Task: estimate the LDA result for rhombohedral In2 N4 Sc1 Y1 (#160).
Answer: theoretical band gap 1.00 eV

Task: estimate the PBEsol result for trigonal C4 Si1 Ta1 Ti2 (#156).
Answer: theoretical band gap 0.00 eV

Task: estimate the HSE06 result for PbZnHg2S4 (I-42m).
Answer: theoretical band gap 1.40 eV

Task: estimate the HSE06 result for tetragonal La2 Ni1 Pd1 (#123).
Answer: theoretical band gap 0.00 eV

Task: estimate the HSE06 result for RhIn2 (Cmc21) (-1.5% uniaxial strain along [001]).
Answer: theoretical band gap 0.00 eV

Task: estimate the rVV10 result for hexagonal Cl2 H1 La1 (#194).
Answer: theoretical band gap 3.97 eV

Task: estimate the HSE06 result for HfVF6 (Fm-3m) (on the lattice of HfNbF6).
Answer: theoretical band gap 4.16 eV

Q: What does optB88-vdW give for monoclinic In1 Rb2 Sb1 Te4 (#10) (lattice parameters set to Rb2YSbTe4 values)?
A: The theoretical band gap is 0.27 eV.

Q: What does r2SCAN give for rhombohedral N2 Nb3 (#167)?
A: The theoretical band gap is 0.00 eV.

Q: What does GW (G0W0 from PBE) give for orthorhombic Ca1 H1 N1 (#62) (lattice parameters set to SrHN values)?
A: The theoretical band gap is 2.94 eV.

Q: What does HSE06 give for beta-BaZn2As2 (I4/mmm)?
A: The theoretical band gap is 0.33 eV.
Experimentally, BaZn2As2 (I4/mmm) has a band gap of 0.23 eV (tetragonal ThCr2Si2-type (beta), ceramic, four-probe dc conductivity).

Task: estimate the ωB97X result for trigonal Cd2 Hg1 S6 Zn3 (#156).
Answer: theoretical band gap 6.45 eV

Q: What does HSE06 give for Mo3W2Al (P4/mmm)?
A: The theoretical band gap is 0.00 eV.

Q: What does HSE06 give for rhombohedral C1 N1 Ta1 Ti1 (#160)?
A: The theoretical band gap is 0.00 eV.

Task: estimate the r2SCAN result for cubic Au1 In1 Ti1 (#216) (lattice parameters set to HfAuIn values).
Answer: theoretical band gap 0.50 eV

Task: estimate the HSE06 result for monoclinic molybdenum diarsenide (MoAs2) (#12) (under biaxial strain of +0.8% in the (001) plane).
Answer: theoretical band gap 0.00 eV
Measurements on unstrained MoAs2 (C2/m) find a band gap of 0 eV (a metal, no gap).

Task: estimate the HSE06 result for trigonal ruthenium sesquisilicide (Ru2Si3) (#164).
Answer: theoretical band gap 0.00 eV
When Ru2Si3 (low-temperature, Pbcn) is measured, the band gap is 0.7 eV (thermal gap, approximate).

Task: estimate the HSE06 result for CdZn3Se4 (P-43m).
Answer: theoretical band gap 2.06 eV
In experiments on CdZn3Se4 (alloy, F-43m), the band gap is 2.46 eV (film, 15 K, photoluminescence).

Q: What does LDA give for tetragonal Ca4 Mg1 (#87)?
A: The theoretical band gap is 0.00 eV.

Task: estimate the PBEsol result for In2Ga4PAs5 (Pmm2) (-3.6% uniaxial strain along [001], other dimensions held).
Answer: theoretical band gap 0.40 eV

Q: What does PBEsol give for trigonal Br1 Ca1 O6 Rh1 (#149)?
A: The theoretical band gap is 0.49 eV.

Q: What does HSE06 give for tetragonal Hf3 Mo1 Ru2 (#123)?
A: The theoretical band gap is 0.00 eV.

Q: What does HSE06 give for monoclinic Na1 Rb1 S4 Sb2 (#5)?
A: The theoretical band gap is 2.30 eV.

Q: What does DD-PBE0 give for monoclinic Ca2 Ge1 Se4 Sn1 (#10) (-2.25% (001) biaxial strain, out-of-plane dimension fixed)?
A: The theoretical band gap is 1.45 eV.

Q: What does HSE06 give for tetragonal diniobium nitride (Nb2N) (#136)?
A: The theoretical band gap is 0.00 eV.
Experimentally, Nb2N (phase not stated) has a band gap of 0 eV (a metal, no gap).

Q: What does HSE06 give for trigonal Cl6 Ge1 Sc1 Tl1 (#149)?
A: The theoretical band gap is 4.18 eV.

Q: What does HSE06 give for cubic In1 Li2 Rh1 (#216) (lattice parameters set to Li2AgIn values)?
A: The theoretical band gap is 0.00 eV.

Task: estimate the M06-SX result for monoclinic Al1 As3 B2 In1 P1 (#8).
Answer: theoretical band gap 0.72 eV

Q: What does GW (G0W0 from r²SCAN) give for wakefieldite (yttrium orthovanadate)?
A: The theoretical band gap is 5.11 eV.
Experimentally, it has a band gap of 3.5 eV.

Q: What does LDA give for monoclinic Se2 Sn1 Te2 Zn2 (#3) (at 2 GPa)?
A: The theoretical band gap is 0.00 eV.

Task: estimate the HSE06+D3(BJ) result for monoclinic Al1 Ga2 Te3 (#12) (under uniaxial strain of +1.2% in the [010] direction).
Answer: theoretical band gap 1.80 eV

Q: What does r²SCAN+SOC give for La4CS2 (Cmmm)?
A: The theoretical band gap is 0.00 eV.